How well do first-principles methods describe (NH4)2PaF7 (P21/c)?

Volume: lab: 9.22 Å³/atom (100 K, diffraction) | calculated: r2SCAN+rVV10 8.98 Å³/atom